HSE06 run on hexagonal La2LuO6Sc (space group P-6m2) finished: volume = 19.3 Å³ per atom
OFR2 run on SrPbMo2O8 (space group I-4), -0.8% uniaxial strain along [001] finished: volume = 14.5 Å³ per atom
PET-OMat-S (machine-learned potential) run on half-Heusler DyNiSb finished: volume = 21.3 Å³ per atom; vs experimental value: volume 20.92 Å³/atom (diffraction)
PET-OMat-S (machine-learned potential) run on monoclinic Co2FeNi2Pt (space group Cm) finished: volume = 11.9 Å³ per atom
PET-OMat-S (machine-learned potential) run on orthorhombic FeNi5 (space group Cmmm), +1.5% strain applied along the [001] axis finished: volume = 11.0 Å³ per atom
r2SCAN run on Fe6SnSi (space group P4/mmm), no spin (remark: doubtful: it relaxed to a cell whose proportions differ from the given one's by over 8%) finished: volume = 11.5 Å³ per atom
r2SCAN+rVV10 run on trigonal Al3BN3Sb (space group P3m1) finished: volume = 13.4 Å³ per atom
r2SCAN run on tetragonal BMg2N3Zn (space group I4/mmm) finished: volume = 10.5 Å³ per atom
r2SCAN+rVV10 run on triclinic C4H12F4O2Te2Pb2 (space group P-1), P = 4.5 GPa finished: volume = 10.1 Å³ per atom
r2SCAN run on orthorhombic AuFe2Ni4 (space group Imm2) finished: volume = 12.0 Å³ per atom
PBEsol run on orthorhombic As2GaIn4P3 (space group Imm2), +2% biaxial strain parallel to (001) finished: volume = 25.7 Å³ per atom
HISS run on SrNi2Ga2 (space group Fddd) finished: volume = 18.6 Å³ per atom
r2SCAN run on MnFeCo2Pd6 (space group P21/m) finished: volume = 14.1 Å³ per atom
PBEsol run on CoPt2Cu2Al (space group Fmm2), at 12 GPa finished: volume = 12.6 Å³ per atom
HSE06+D3(BJ) run on C12H12Br4CuN2 (space group P-1), at 2 GPa finished: volume = 10.9 Å³ per atom; vs experimental value: C12H12Br4CuN2 (P-1) at ambient pressure: volume 12.62 Å³/atom (120 K, diffraction)
rev-vdW-DF2 run on orthorhombic Ca2S2SeTe (space group Pmm2) finished: volume = 25.4 Å³ per atom
PBEsol run on monoclinic potassium cyanide (space group Cc), P = 2 GPa finished: volume = 19.9 Å³ per atom
r2SCAN run on HfTiSiGe (space group P21/m), +1.6% biaxial strain in the (001) plane finished: volume = 16.7 Å³ per atom
PET-OMAD-S (machine-learned potential) run on orthorhombic GeO6Si2 (space group C222), -1.6% biaxial strain parallel to (001) finished: volume = 14.5 Å³ per atom
PET-OMat-S (machine-learned potential) run on tetragonal Al3Co2Ni3 (space group P4/mmm) finished: volume = 11.7 Å³ per atom
PET-OMat-S (machine-learned potential) run on monoclinic CsNa2OSe3Ta (space group Cm), P = 1 GPa finished: volume = 28.6 Å³ per atom
r2SCAN run on tetragonal AsGa4Sb3 (space group I-42m) finished: volume = 27.2 Å³ per atom
vdW-DF3-opt1 run on monoclinic Ag2AuIn4 (space group C2/m) finished: volume = 22.8 Å³ per atom
PBEsol run on V2Ir3Cd (space group P4/mmm) finished: volume = 14.5 Å³ per atom
SevenNet-l3i5 (machine-learned potential) run on orthorhombic BaHf2O6Sn (space group Pmm2) finished: volume = 14.7 Å³ per atom
HSE06 run on tetragonal GeHg2P4Sn (space group I-4) finished: volume = 23.8 Å³ per atom
HSE06 run on tetragonal BaCa2NP (space group P4/mmm), P = 1.5 GPa finished: volume = 23.9 Å³ per atom
PBEsol run on orthorhombic Al4BaSe4SrTe4 (space group C222) finished: volume = 30.5 Å³ per atom
PET-MAD-S 1.6 (machine-learned potential) run on CdHg3S3Se (space group Amm2) finished: volume = 26.8 Å³ per atom
TM run on trigonal CdSb2 (space group P-3m1) finished: volume = 26.8 Å³ per atom
BEEF-vdW run on orthorhombic Co4Ni (space group Immm), -0.8% biaxial strain parallel to (100) finished: volume = 10.9 Å³ per atom
PBEsol run on monoclinic GeHfO8Zn4 (space group C2/m) finished: volume = 11.1 Å³ per atom